Calculated properties

When calcite-type NiCO₃ is calculated with B3LYP, the largest atomic moment is 1.72 μB, the magnetisation is 0.00 T and the lead of parallel spins over the best other order is -5 meV per magnetic atom. In experiments on it, the ordered moment is 1.9 μB (for Ni, at 4.5 K, by neutron diffraction, on a powder).
When B2 AuCd is calculated with the RPA on formation and cohesion (on PBEsol's orbitals), the cohesive energy by the RPA is 2.29 eV per atom and the formation energy by the RPA is -0.22 eV per atom. In the lab, it shows a formation enthalpy of -37.8 kJ/mol, or -0.196 eV/atom.
We ran PBEsol+DMFT at 600 K with a fixed double counting on Fe₂NiB (Pnma) and found that its magnetic ions' share of the states at the poorer edge of the gap by DMFT, taken as 0 if there is no gap or a wide band sets it is 0.0 % and its mean lasting moment of the Fe atoms by DMFT is 1.2 μB.
We ran r2SCAN+rVV10 on NbVO₄ (Pna2₁) and found that its energy of formation is -2.85 eV per atom.
We ran r2SCAN+rVV10 on Bi2PdO4 (P4mm) and found that its density is 8.90 g/cm³, its energy above competing phases is 179 meV/atom and its cohesive energy is 3.93 eV/atom. As measured, Bi2PdO4 (tetragonal, Bi2CuO4 type, P4/ncc) has a density of 8.937 g/cm³ (X-ray density, X-ray diffraction).
When Mg₃Fe₉Ti₄O₂₄ (P1) is calculated with r2SCAN+U, the volume is 10.2 Å³ per atom.
When K₂PdBr₃F₃ (P3m1) is calculated with r2SCAN+rVV10, the energy of formation is -1.60 eV per atom.
When SrLuCuTe₃ (Cmcm) is calculated with HSE06, the theoretical least direct gap is 1.55 eV.
When Ag₂ZnFeO₄ (P2/m) is calculated with r2SCAN, the net moment is 0.25 μB per atom.
When TaCoP (P-62m) is calculated with r2SCAN, the volume is 12.6 Å³ per atom.
When CsIr₂SnAs (I4mm) is calculated with r2SCAN, the volume is 26.6 Å³ per atom.
We ran HSE06 on Li₂FeO₃ (Cc) and found that its largest atomic moment is 3.22 μB, its magnetisation is 0.00 T and its lead of parallel spins over the best other order is -15 meV per magnetic atom.